Computed values

compound & symmetry & case & method & result & observed \\
\hline
Ge2N2O & - & (110)-oriented film, around 9 angstroms thick, outermost nitrogen swapped out for antimony & DFT-PBE & E_vac − E_VBM 4.82 eV & - \\
hexagonal rubidium antimonide & - & - & revPBE+D3(BJ) & calculated minimum direct band gap 0.415 eV & Rb3Sb (β, Fm-3m): band gap 1.0 eV \\
GaVC2 & P63mc & (11-20) slab, 5.0 Å thin film & PET-OMAD-S (machine-learned potential) & surface energy 2.02 J m-2 & - \\
rubidium hexachlorotellurate & Fm-3m & - & DFT (LDA) & mean electronic dielectric constant ε∞ 3.851; mean long-wavelength refractive index 1.962; ne − no 0.000 & refractive index 1.867 (powder, at 589 nm, grain immersion in white light) \\